DFT results

ordered In0.5Ga0.5As(11-20) (P3m1, trigonal), 4.2 Å thick layer by HSE03 => calculated direct band gap 2.244 eV; vs lab value: bulk In0.5Ga0.5As (alloy, F-43m): band gap = 0.81 eV
1T-Sc2CCl2 (P-3m1), sheet, 3 layers by HSEsol => calculated direct band gap 1.976 eV
ordered PbS0.5Se0.5(110) (P4/mmm, tetragonal), 11.9 Å thick layer by LDA => calculated direct band gap 0.878 eV; vs lab value: bulk PbS0.5Se0.5 (alloy, Fm-3m): band gap = 0.33 eV (300 K)
SiO2(100) (P21, monoclinic), 4.4 Å thick layer by HSE06@PBE => calculated direct band gap 7.364 eV; vs lab value: bulk SiO2 (P42/mnm): optical gap = 8.75 eV (single crystal, 290 K, optical absorption threshold)
ordered Si0.5Ge0.5(001) (Pmma, orthorhombic), H-capped slab of thickness 16.8 Å by HSE06@PBE => calculated direct band gap 1.424 eV
InSbSe3 (R3m, rhombohedral), ultrathin sheet, 2-layer slab by PBE+D3(BJ) => calculated direct band gap 0.837 eV; vs lab value: bulk InSbSe3 (Pnma): band gap = 0.92 eV (optical measurement)
3R-WS2, ultrathin sheet, 5-layer slab by vdW-DF-cx => calculated direct band gap 1.645 eV; vs lab value: bulk WS2 (3R, R3m): smallest direct gap = 2.06 eV (77 K, A exciton transition energy, exciton binding not added)
AlKTe2(101) (I4/mcm, tetragonal), 10.7 Å thick layer by HSE06@PBE => calculated direct band gap 2.737 eV
KO3Br (R3m, rhombohedral) by HSE06 => calculated direct band gap 5.599 eV
pyrite-type PtSb2(001), 13.1 Å thick layer by r²SCAN => calculated direct band gap 0.251 eV; vs lab value: bulk PtSb2 (Pa-3): smallest direct gap = 0.4 eV
ordered In0.5Ga0.5Se (P63mc, hexagonal) by HSEsol => calculated direct band gap 1.122 eV
Sb2OTe2 (C2/m, monoclinic), ultrathin sheet, layer count 1 by HSEsol => calculated direct band gap 1.503 eV